Calculated properties

According to r2SCAN+U, Mn2TiRuO6 in P-1 has a largest local moment of 4.06 Bohr magnetons, a saturation magnetic polarisation Js of 0.86 T, an abs((N_↑ − N_↓)/(N_↑ + N_↓)) at EF of 100 % and a ferromagnetic stabilization energy relative to the lowest competing magnetic order of 7.5 meV per magnetic atom.
At the DFT (r2SCAN) level, ZnPb2F6 in I4/mmm shows a computed band-gap energy of 3.98 eV.
At the DFT (PBE) level, WZrSi in I4/mmm shows a calculated density of 9.64 g/cm^3, a cohesion energy of 6.96 eV atom⁻¹ and a DOS at the Fermi level of 0.43 per eV per atom.
According to r2SCAN+rVV10, Ag2BaLi2 in I4/mmm has a calculated density of 4.93 g/cm^3, a cohesion energy of 2.50 eV atom⁻¹ and a DOS at the Fermi level of 0.513 per eV per atom.
According to r2SCAN+rVV10, Cd2P2Se6 in R-3 has a cell volume per atom of 24.8 Å³ per atom.
According to hybrid DFT (HSE06), VCaF7 in Imma has a computed band-gap energy of 3.57 eV.
At the r2SCANh level, anatase HfO2 in I4_1/amd shows a computed band-gap energy of 5.93 eV. Experiment gives HfO2 (phase not stated) a band gap of 5.8 eV (approximate).
According to DFT (PBE), Gd2Os2Al in Cmmm has a calculated density of 10.43 g/cm^3, an energy relative to the most stable decomposition products of 135 meV atom⁻¹, a cohesion energy of 5.73 eV atom⁻¹ and a DOS at the Fermi level of 0.95 per eV per atom.
At the r2SCAN+U level, Co4Fe5Ge3O16 in Cm (remark: the magnetic order is undecided) shows a magnetic moment of 1.00 μB per atom.
According to DFT (r2SCAN), TlMn2SbTe in P4/nmm has a calculated density of 6.36 g/cm^3, an energy relative to the most stable decomposition products of 22 meV atom⁻¹, a cohesion energy of 3.00 eV atom⁻¹ and a DOS at the Fermi level of 0.20 per eV per atom.
At the r2SCAN+rVV10 level, Bi2Ge5S8 in Cm shows a calculated density of 5.10 g/cm^3, an energy relative to the most stable decomposition products of 85 meV atom⁻¹ and a cohesion energy of 3.60 eV atom⁻¹.
According to DFT (PBE), Ta5SiC4 in P-6m2 (without spin polarization) has a calculated density of 13.32 g/cm^3, a cohesion energy of 8.22 eV atom⁻¹ and a DOS at the Fermi level of 0.35 per eV per atom.
At the DFT (r2SCAN) level, NaSi in P-43n shows a magnetic moment of 0.00 μB per atom.
According to r2SCAN+rVV10, AuPtSe3 in P2/m has a cell volume per atom of 25.4 Å³ per atom.
At the hybrid DFT (HSE06) level, V2MgH6 in I4/mmm shows a cell volume per atom of 7.2 Å³ per atom.
According to r2SCAN+U, WMnLi2O6 in R3 has a cell volume per atom of 9.4 Å³ per atom.
At the DFT (PBE) level, FeGdLaC2 in Pnma shows a magnetic moment of 1.52 μB per atom.
At the hybrid DFT (HSE06) level, MgK2SiS4 in I-42m shows a computed minimum vertical gap between the valence and conduction bands of 4.89 eV.
According to DFT (PBE), KNO3 in P-42_1m has a magnetic moment of 0.00 μB per atom.
According to r2SCAN+U, MoMnO3F3 in P1 has a shear elastic modulus of 41 GPa and a modulus of elasticity of 87 GPa.
At the r2SCAN+rVV10 level, ScLaS3 in Pnma shows a cell volume per atom of 22.6 Å³ per atom.
According to r2SCAN+rVV10, ordered MoTe1.4Se0.6 in R3m has a calculated density of 7.40 g/cm^3, an energy relative to the most stable decomposition products of 26 meV atom⁻¹ and a cohesion energy of 4.12 eV atom⁻¹.
At the r2SCAN+rVV10 level, CuBa3Ge5 in P-62m shows an E_f of -0.61 eV atom⁻¹.
At the DFT (PBE) level, WLi2O4 in Fd-3m shows a calculated density of 5.56 g/cm^3, an energy relative to the most stable decomposition products of 10 meV atom⁻¹ and a cohesion energy of 5.69 eV atom⁻¹.
According to r2SCAN+U, NbFeNaO4 in Cm has a magnetic moment of 0.00 μB per atom.
At the r2SCAN+rVV10 level, SnPb4Se5 in R-3m shows a cell volume per atom of 28.5 Å³ per atom.
According to DFT (r2SCAN), Rh4CaAs3 in P4/mmm has a cell volume per atom of 16.9 Å³ per atom.
According to DFT (r2SCAN), MnCoRhAs in F-43m has a computed band-gap energy of 0.00 eV.
At the rev-vdW-DF2 level, LiBC in P63/mmc shows a calculated density of 2.17 g/cm^3 and an energy relative to the most stable decomposition products of -85 meV atom⁻¹.
At the DFT (r2SCAN) level, FeTaB in P-62m shows a largest local moment of 1.64 Bohr magnetons, a saturation magnetic polarisation Js of 0.12 T, an abs((N_↑ − N_↓)/(N_↑ + N_↓)) at EF of 28 % and a ferromagnetic stabilization energy relative to the lowest competing magnetic order of -107 meV per magnetic atom.
According to r2SCAN+U, fresnoite-type VBa2Si2O8 has a cell volume per atom of 14.6 Å³ per atom. Experiment gives it a volume of 14.53 Å³/atom (diffraction).
At the hybrid DFT (HSE06) level, LiH4BO4 in I-4 shows a computed minimum vertical gap between the valence and conduction bands of 7.44 eV.